Calculated properties

1. Co3NiC2 [Pm], -2.4% biaxial strain in the (001) plane: DFT-PBEsol lattice constant a 4.189 Å, lattice constant b 2.774 Å, lattice constant c 4.506 Å, density 8.230 g/cm³, mean distance to the nearest neighbour 1.857 Å, shortest distance from Ni to its first shell of neighbours 1.906 Å
2. Mo3S4Se2, sheet: DFT-PBEsol lattice constant a 3.182 Å, lattice constant b 16.52 Å, mean distance to the nearest neighbour 2.417 Å, height between the outermost atoms 3.285 Å
3. InNbS4 [P-6m2], uniaxial strain ε = +2% along [11-20]: PBE+D3(BJ) lattice constant a 3.394 Å, lattice constant c 11.93 Å, density 4.622 g/cm³, mean distance to the nearest neighbour 2.540 Å, shortest distance from Nb to its first shell of neighbours 2.483 Å, longest distance from Nb to its first shell of neighbours 2.498 Å
4. tetragonal BaTiO3 [P4mm]: DFT-PBEsol lattice constant a 3.959 Å, lattice constant c 4.037 Å, density 6.119 g/cm³, mean distance to the nearest neighbour 2.089 Å, shortest distance from O to its first shell of neighbours 1.850 Å, longest distance from O to its first shell of neighbours 1.984 Å [measured: a = 3.995, c = 4.034 Å (tetragonal, phase stable 278-393 K), density = 6.02 g/cm³ (perovskite)]
5. Hf3ZrN2 [Amm2], under biaxial strain of -1.5% in the (100) plane: DFT-PBE lattice constant a 3.294 Å, lattice constant b 7.439 Å, lattice constant c 7.507 Å, density 11.82 g/cm³, mean distance to the nearest neighbour 2.202 Å, shortest distance from N to its first shell of neighbours 2.195 Å
6. In2PAs [P-4m2]: DFT (LDA) lattice constant a 4.197 Å, lattice constant c 5.930 Å, density 5.335 g/cm³, mean distance to the nearest neighbour 2.556 Å, shortest distance from In to its first shell of neighbours 2.542 Å, longest distance from In to its first shell of neighbours 2.597 Å
7. hcp copper: DFT-PBE lattice constant a 2.571 Å, lattice constant c 4.195 Å, density 8.788 g/cm³, mean distance to the nearest neighbour 2.569 Å [measured: Cu (fcc, Fm-3m): density = 8.9 g/cm³ (298 K)]
8. zirconium silicon sulfide [P4/nmm], under biaxial strain of -1% in the (001) plane: DFT (LDA) lattice constant a 3.457 Å, lattice constant c 8.036 Å, density 5.235 g/cm³, mean distance to the nearest neighbour 2.548 Å, shortest distance from S to its first shell of neighbours 2.600 Å, longest distance from S to its first shell of neighbours 2.812 Å [measured: unstrained ZrSiS (tetragonal layered, P4/nmm): a = 3.544, c = 8.055 Å (powder XRD); unstrained ZrSiS (tetragonal, P4/nmm): density = 4.96 g/cm³ (calculated from X-ray cell)]
9. Na3CuI4 [R-3m], at a pressure of 2 GPa: DFT-PBE lattice constant a 4.310 Å, lattice constant c 43.23 Å, density 4.586 g/cm³, mean distance to the nearest neighbour 3.041 Å, shortest distance from I to its first shell of neighbours 2.907 Å, longest distance from I to its first shell of neighbours 3.148 Å
10. rubidium fluorosulfite [P21/m], under biaxial strain of +1% in the (001) plane: DFT-PBEsol lattice constant a 4.773 Å, lattice constant b 5.988 Å, lattice constant c 7.090 Å, density 2.888 g/cm³, mean distance to the nearest neighbour 1.831 Å, shortest distance from S to its first shell of neighbours 1.477 Å [measured: RbSO2F (P21/m): a = 7.175, b = 5.859, c = 4.842 Å (on the paper's own axes)]
11. Li4Cd2CS2 [P4/mmm], at a pressure of 1.5 GPa: DFT-PBE lattice constant a 4.490 Å, lattice constant c 6.852 Å, density 3.951 g/cm³, mean distance to the nearest neighbour 2.299 Å, mean distance from the Li site to its first shell of neighbours 2.777 Å
12. manganous oxide [R-3m], under biaxial strain of -3% in the (0001) plane: DFT-PBE lattice constant a 3.089 Å, lattice constant c 7.698 Å, density 5.555 g/cm³, mean distance to the nearest neighbour 2.197 Å, shortest distance from Mn to its first shell of neighbours 2.197 Å, longest distance from Mn to its first shell of neighbours 2.197 Å [measured: unstrained MnO (Fm-3m): density = 5.39 g/cm³ (single crystal, 298 K); unstrained MnO (NaCl type, rhombohedrally distorted, R-3m): a = 4.45 Å]
13. Ti3NbN4 [P4/mmm]: DFT-PBE lattice constant a 3.043 Å, lattice constant c 8.574 Å, density 6.120 g/cm³, mean distance to the nearest neighbour 2.115 Å
14. stishovite (SiO2) [P42/mnm], at 12 GPa: DFT-PBE lattice constant a 4.164 Å, lattice constant c 2.673 Å, density 4.306 g/cm³, mean distance to the nearest neighbour 1.761 Å, shortest distance from Si to its first shell of neighbours 1.761 Å, longest distance from Si to its first shell of neighbours 1.797 Å [measured: SiO2 (stishovite, P42/mnm) at ambient pressure: a = 4.18, c = 2.667 Å, density = 4.28 g/cm³ (298 K, crystallographic)]
15. Ga3P2As [P3m1]: DFT-r2SCAN lattice constant a 3.905 Å, lattice constant c 9.566 Å, density 4.549 g/cm³, mean distance to the nearest neighbour 2.373 Å
16. Ti2Sn2S5Se3 [Pm], uniaxial strain ε = -0.8% along [100]: r²SCAN+D3(BJ) lattice constant a 6.309 Å, lattice constant b 3.588 Å, lattice constant c 11.89 Å, density 4.506 g/cm³, mean distance to the nearest neighbour 2.501 Å, shortest distance from Sn to its first shell of neighbours 2.540 Å
17. TaWCo6 [P-6m2], under biaxial strain of -0.75% in the (11-20) plane: DFT-PBEsol lattice constant a 5.050 Å, lattice constant c 4.039 Å, density 13.29 g/cm³, mean distance to the nearest neighbour 2.446 Å, shortest distance from Co to its first shell of neighbours 2.396 Å, longest distance from Co to its first shell of neighbours 2.692 Å
18. CsCl-type VRu: DFT (LDA) lattice constant a 2.948 Å, density 9.856 g/cm³, mean distance to the nearest neighbour 2.553 Å [measured: a = 3.003 Å (polycrystal, X-ray diffraction)]
19. W3Mo5N8 [P-6m2], uniaxial strain ε = +1.5% along [0001]: DFT-r2SCAN lattice constant a 2.837 Å, lattice constant c 23.34 Å, density 11.68 g/cm³, mean distance to the nearest neighbour 2.165 Å, shortest distance from W to its first shell of neighbours 2.141 Å, longest distance from W to its first shell of neighbours 2.282 Å
20. wurtzite boron monoarsenide, under biaxial strain of +2% in the (0001) plane: DFT-PBE lattice constant a 3.457 Å, lattice constant c 5.595 Å, density 4.917 g/cm³, mean distance to the nearest neighbour 2.104 Å, shortest distance from B to its first shell of neighbours 2.104 Å, longest distance from B to its first shell of neighbours 2.113 Å [measured: unstrained BAs (F-43m): density = 5.22 g/cm³]
21. NbRuCoAl [P4mm]: DFT-PBEsol lattice constant a 3.060 Å, lattice constant c 5.810 Å, density 8.545 g/cm³, mean distance to the nearest neighbour 2.583 Å, shortest distance from Co to its first shell of neighbours 2.571 Å, longest distance from Co to its first shell of neighbours 3.060 Å
22. CoMnBO4 [P21/c]: PBE+U lattice constant a 3.234 Å, lattice constant b 9.372 Å, lattice constant c 9.850 Å, β of the conventional cell 108.4 °
23. Ni3Ag3Sn2 [P4mm]: DFT-PBEsol lattice constant a 4.016 Å, lattice constant c 7.553 Å, density 10.05 g/cm³, mean distance to the nearest neighbour 2.646 Å, shortest distance from Sn to its first shell of neighbours 2.553 Å, longest distance from Sn to its first shell of neighbours 3.200 Å
24. ZrHfCN [Cm], under biaxial strain of +1% in the (010) plane: DFT-r2SCAN lattice constant a 10.93 Å, lattice constant b 3.245 Å, lattice constant c 5.706 Å, density 9.859 g/cm³, mean distance to the nearest neighbour 2.298 Å, shortest distance from Zr to its first shell of neighbours 2.297 Å
25. WMoCo6 [P-6m2], under biaxial strain of +1.6% in the (11-20) plane: DFT-PBE lattice constant a 5.151 Å, lattice constant c 4.153 Å, density 11.17 g/cm³, mean distance to the nearest neighbour 2.489 Å, shortest distance from Co to its first shell of neighbours 2.457 Å, longest distance from Co to its first shell of neighbours 2.654 Å
26. Zr2AsO [R-3m], at a pressure of 7.5 GPa: DFT-PBEsol lattice constant a 3.449 Å, lattice constant c 17.42 Å, density 7.588 g/cm³, mean distance to the nearest neighbour 2.382 Å, mean distance from the As site to its 6 nearest neighbours 2.674 Å
27. Ba3HfTi2O9 [Amm2]: DFT-r2SCAN lattice constant a 12.04 Å, lattice constant b 5.801 Å, lattice constant c 5.830 Å, density 6.768 g/cm³, mean distance to the nearest neighbour 2.108 Å, shortest distance from Ti to its first shell of neighbours 1.858 Å
28. WPF [P-6m2], at 1 GPa: PBE+D3(BJ) lattice constant a 2.807 Å, lattice constant c 12.72 Å, density 8.950 g/cm³, mean distance to the nearest neighbour 2.411 Å, shortest distance from P to its first shell of neighbours 2.520 Å, longest distance from P to its first shell of neighbours 2.807 Å
29. Fe2P-type Pd2Ge, under biaxial strain of -1.5% in the (0001) plane: DFT-PBEsol lattice constant a 6.602 Å, lattice constant c 3.501 Å, density 10.76 g/cm³, mean distance to the nearest neighbour 2.505 Å, shortest distance from Ge to its first shell of neighbours 2.452 Å, longest distance from Ge to its first shell of neighbours 2.681 Å [measured: unstrained Pd2Ge (Fe2P type, P-62m): a = 6.712, c = 3.408 Å, density = 10.69 g/cm³ (X-ray density)]
30. Ca4MnV3O13 [R3m]: PBE+U lattice constant a 7.156 Å, lattice constant c 17.25 Å
31. MgZn2O3 [Cmc21], uniaxial strain ε = -0.8% along [010]: DFT-PBE lattice constant a 3.308 Å, lattice constant b 16.90 Å, lattice constant c 5.276 Å, density 4.572 g/cm³, mean distance to the nearest neighbour 1.992 Å, shortest distance from Mg to its first shell of neighbours 1.985 Å
32. Al4ZrC4 [P-3m1]: DFT-r2SCAN lattice constant a 3.340 Å, lattice constant c 21.99 Å, density 3.864 g/cm³, mean distance to the nearest neighbour 2.041 Å, shortest distance from C to its first shell of neighbours 1.916 Å, longest distance from C to its first shell of neighbours 2.382 Å [measured: a = 3.325, c = 21.972 Å (X-ray powder diffraction)]